Calculated properties

compound	space group	system	functional	remark	result	measured
Ta$_{2}$EuO$_{6}$	No. 123	(001) plane strained biaxially by -2.4%	DFT-PBE	-	N(E) within ~0.2 eV of E$_{F}$ 0.417 states/eV per atom; degree of spin polarisation around E$_{F}$ 82.10 %; maximum atom-resolved spin moment 6.481 μB; strain-induced change in total energy 21.96 meV per atom; avg. in-plane stress (+ = tension) -10.36 GPa	-
AlB$_{7}$P$_{8}$	No. 25	-	SevenNet-0+D3(BJ) (machine-learned potential)	-	cell volume per atom 16.4 Å^3/atom	-
rocksalt LaAs	No. 225	under biaxial strain of -3% in the (001) plane, other dimensions fixed	DFT-PBE	doubtful	N(E) within ~0.2 eV of E$_{F}$ 0.122 states/eV per atom	-
ordered ZnS$_{0.75}$Se$_{0.25}$	No. 156	under biaxial strain of +1.5% in the (11-20) plane, other dimensions fixed	HSE06@PBE	-	computed minimum direct band gap 2.525 eV	-
VTaSe$_{5}$	No. 107	-	DFT-PBEsol	-	cell volume per atom 36.1 Å^3/atom	-
NbMoW$_{2}$Te$_{8}$	No. 156	under 4 GPa	rev-vdW-DF2	-	unit-cell parameter a 3.505 Å; lattice parameter c 26.80 Å; density 9.187 g cm⁻³; average nearest-neighbor distance 2.730 Å; mean distance d$_{avg}$ of the 3 nearest atoms from the Te site 2.730 Å	-
PdPtSi$_{2}$	No. 31	(100) plane strained biaxially by +0.8%	MACE-MPA-0 (machine-learned potential)	-	cell volume per atom 15.0 Å^3/atom	-
Hf$_{2}$SiN$_{4}$	No. 160	-	WC	doubtful: the gap is so narrow that the bands may be crossed or inverted	computed minimum direct band gap 0.209 eV	-
ordered W$_{0.75}$Mo$_{0.25}$S$_{2}$	No. 187	uniaxial strain ε = +2.4% along [0001]	PBE+D3(BJ)	-	cell volume per atom 17.8 Å^3/atom	-
AlIn$_{3}$Cu$_{4}$O$_{8}$	No. 10	uniaxial strain ε = +0.5% along [001]	PET-OMAD-S (machine-learned potential)	-	cell volume per atom 12.7 Å^3/atom	-
ordered MgS$_{0.5}$Se$_{0.5}$	No. 166	-	PBEsol+D3(BJ)	-	lowest optical phonon frequency at Γ (imaginary shown as negative) 148.5 cm-1	-
orthorhombic ZnGeN$_{2}$	No. 33	(001) plane strained biaxially by +2%	DFT-PBE	-	cell volume per atom 12.1 Å^3/atom	unstrained ZnGeN2 (Pna21): volume 11.40 Å³/atom (diffraction)
Si$_{2}$GeO$_{6}$	No. 21	(001) plane strained biaxially by +2%	DFT-PBE	-	strain-induced change in total energy 4.054 meV per atom; avg. in-plane stress (+ = tension) 2.332 GPa	-
rock-salt GaN	Fm-3m	-	MS2	-	energy difference ΔE with respect to the wurtzite phase 457.4 meV per atom	-
Sn$_{2}$In$_{2}$Au	No. 15	-	DFT-PBE	-	N(E) within ~0.2 eV of E$_{F}$ 0.476 states/eV per atom	-
ZrFe2C	Fm-3m	-	DFT-PBEsol	doubtful	N(E) within ~0.2 eV of E$_{F}$ 0.110 states/eV per atom	-
PbSi$_{4}$C$_{5}$	No. 160	(0001) plane strained biaxially by -1.2%	DFT (LDA)	doubtful: the gap is so narrow that the bands may be inverted	reciprocal of the direction-averaged inverse hole effective mass 0.621 m_e	-
Ba2LaCu3O7	Pmmm	-1.5% biaxial strain in the (001) plane	DFT-PBE	-	unit-cell parameter a 3.854 Å; unit-cell parameter b 3.925 Å; lattice parameter c 12.08 Å; density 6.508 g cm⁻³; average nearest-neighbor distance 2.109 Å; minimum distance from Cu to its nearest neighbors 1.881 Å	Ba2LaCu3O7 (La-123 structure, Pmmm): a = 3.923, c = 11.782 Å (X-ray diffraction, on the paper's own axes)
Sc$_{2}$GeSiO$_{7}$	No. 8	-	SevenNet-0 (machine-learned potential)	-	cell volume per atom 12.3 Å^3/atom	-
Al$_{8}$Fe$_{4}$Y	No. 139	(001) plane strained biaxially by -0.8%	DFT-PBEsol	-	net spin moment 0.38 Bohr magnetons per atom	-
HfTiSi4	Amm2	-1.5% biaxial strain in the (010) plane	DFT-PBE	-	unit-cell parameter a 3.564 Å; unit-cell parameter b 3.652 Å; lattice parameter c 13.91 Å; density 6.214 g cm⁻³; average nearest-neighbor distance 2.527 Å; minimum distance from Si to its nearest neighbors 2.397 Å	-
CdSnO$_{2}$	No. 99	-	r²SCAN+D3(BJ)	-	cell volume per atom 16.7 Å^3/atom	-
PdPt2Si3	P4mm	on the lattice of PdNi2Si3	DFT (LDA)	-	average nearest-neighbor distance 2.333 Å; mean distance d$_{avg}$ of the 10 nearest atoms from the Pt site 2.544 Å	-
ordered HfS$_{0.5}$Se$_{1.5}$	No. 156	under biaxial strain of +2% in the (0001) plane, other dimensions fixed	r²SCAN+rVV10	-	computed bandgap energy 1.07 eV	unstrained HfS0.5Se1.5 (alloy, P-3m1): band gap 1.35 eV (300 K, optical absorption edge)